Computed values

crystal & symmetry & system & observed & method & remark & result \\
\hline
hexagonal TiHfCSb & P6$_3$mc & - & - & GGA-PBEsol & - & lowest optical phonon at the zone centre (negative if imaginary) 68.06 cm⁻¹; resistivity from phonons at 300 K (in the basal plane) 18.98 μΩ cm; resistivity from phonons at 300 K (along c) 37.24 μΩ cm; electron-phonon coupling constant λ 0.511; electrons' mean free path at 300 K 5.130 nm \\
triclinic GaLa$_3$Sc$_4$O$_{12}$ & P$\bar{1}$ & - & - & MACE-MPA-0 (machine-learned potential) & - & bulk modulus 122 GPa \\
monoclinic Ga2TeSSe & Cc, No. 9 & - & - & PET-OMat-S (machine-learned potential) & - & elastic Debye temperature 197.1 K \\
trigonal GeSn$_2$Se$_2$Te & P3m1 & - & - & HSE06 hybrid DFT & - & calculated smallest direct gap 0.577 eV; hole mass (harmonic mean over directions) 0.146 m_e \\
KSrPdAg & Amm2 & - & - & LDA+SOC & - & density of states within about 0.2 eV of the Fermi level 0.327 states/eV per atom; mean Fermi velocity 3.843 10⁵ m/s \\
orthorhombic TaZrAg & Cmme & - & - & HSE12 & - & calculated band gap 0.00 eV \\
trigonal B$_3$P$_2$Sb & P3m1 & biaxially strained by -1% in the (0001) plane & - & r2SCAN meta-GGA & - & lowest optical phonon at the zone centre (negative if imaginary) 129.4 cm⁻¹; mean lattice thermal conductivity at 300 K 159.6 W/(m K); lattice thermal conductivity across the c axis at 300 K 196.8 W/(m K); lattice thermal conductivity along the c axis at 300 K 84.99 W/(m K); mean lattice thermal conductivity at 300 K with a single isotope of each element 185.1 W/(m K) \\
monoclinic Ca$_5$S$_4$Se & C2/m & - & - & PET-OMat-S (machine-learned potential) & without LO-TO splitting & highest zone-center phonon 265 cm-1 \\
MnCoNiZn & F-43m & - & - & PBEsol+DMFT & - & calculated band gap 0.00 eV \\
rhombohedral InTlSe$_2$ & R3m & - & InTlSe2 (I4/mcm): volume 27.77 Å³/atom (diffraction) & LAK & - & volume 29.1 Å³/atom \\
tetragonal AlAgSiS$_4$ & I$\bar{4}$ & biaxially strained by +0.5% in the (001) plane & - & N12 & - & volume 21.6 Å³/atom \\
tetragonal CuTi$_5$ & P4/mmm & - & - & GGA-PBEsol & - & resistivity at 300 K 71.5 μΩ cm \\
10H-ZnS & P63mc & -2.4% biaxial strain in the (0001) plane, other dimensions held & - & r2SCAN meta-GGA & - & energy relative to the unstrained cell 14.05 meV/atom; mean in-plane stress, positive in tension -5.040 GPa \\
cubic AgAuY$_2$ & Fm$\bar{3}$m & - & - & r2SCAN meta-GGA & - & calculated band gap 0.00 eV \\
triclinic H2AlCl5 & P1, No. 1 & - & - & DFT-LDA & without LO-TO splitting & highest zone-center phonon 2317 cm-1 \\
hexagonal VMo$_2$C & P6$_3$/mmc & - & - & r²SCAN+D3(BJ) & - & magnetic moment 0.20 μB/atom \\
orthorhombic BiNi$_6$Sb & Cmmm & - & - & PET-OMat-S (machine-learned potential) & - & formation energy 0.03 eV/atom \\
PdAg5 & P2/m & - & - & r2SCAN meta-GGA & - & density of states within about 0.4 eV of the Fermi level 0.253 states/eV per atom \\
tetragonal Sc$_2$AgAsSe$_2$ & I$\bar{4}$m2 & +3% [100] uniaxial strain, lateral dimensions fixed & - & GGA-PBEsol & - & energy relative to the unstrained cell 5.467 meV/atom; uniaxial stress, positive in tension 2.159 GPa \\
monoclinic Al$_3$GaN$_2$P$_2$ & Pm & - & - & TASK & - & hole mass (harmonic mean over directions) 0.423 m_e \\
hexagonal Al$_2$AgB$_6$ & P6/mmm & - & - & GGA-PBEsol & - & volume 9.1 Å³/atom \\
tetragonal Al$_2$Sr & I4$_1$/amd & - & - & GGA-PBEsol & - & formation energy -0.19 eV/atom \\
tetragonal In$_2$BP$_3$ & I$\bar{4}$m2 & - & - & HSE12 & - & calculated band gap 1.31 eV \\
hcp Hf & - & biaxially strained by -1% in the (10$\bar{1}$0) plane & - & HSE06 hybrid DFT & - & lowest optical phonon at the zone centre (negative if imaginary) 74.52 cm⁻¹ \\
CaLaIrCu & Amm2 & - & - & r2SCAN meta-GGA & - & density 7.673 g/cm³; mean distance to the nearest neighbour 2.795 Å; lattice constant a 4.121 Å; lattice constant b 4.090 Å; lattice constant c 11.16 Å; mean distance from the Cu site to its 2 nearest neighbours 2.583 Å \\
monoclinic NbTaAsP & Pc & biaxially strained by +0.5% in the (010) plane & - & SOGGA & - & calculated band gap 0.00 eV \\
tetragonal Zn$_4$FeMn & P4/mmm & -0.8% axial strain in the [100] direction & - & DFT-LDA & - & density of states within about 0.2 eV of the Fermi level 0.568 states/eV per atom; spin polarisation near the Fermi level -22.67 %; largest spin moment on one atom 2.762 μB \\
Nb2SSe3 & P3m1 & - & - & HISS & - & density of states within about 0.2 eV of the Fermi level 0.747 states/eV per atom \\
triclinic GaAlZnSe$_3$Te & P1 & - & - & r2SCAN meta-GGA & - & hole mass (harmonic mean over directions) 0.370 m_e; highest zone-centre vibration of the computed cell 355.5 cm⁻¹; energy of mixing from ZnAl2Se3Te and ZnGa2Se3Te in the P1 structure 1.153 meV/atom \\
chalcopyrite ZnGeSb$_2$ & - & biaxially strained by +3% in the (001) plane & - & r2SCAN meta-GGA & - & volume 29.3 Å³/atom \\
cubic Tl$_2$MoNaF$_6$ & Fm$\bar{3}$m & +2% (111) biaxial strain, out-of-plane dimension fixed & - & evGW@r²SCAN & - & calculated band gap 4.47 eV \\
rhombohedral HfBi$_2$SrO$_6$ & R3 & - & - & r2SCAN meta-GGA & - & hole mass (harmonic mean over directions) 3.282 m_e \\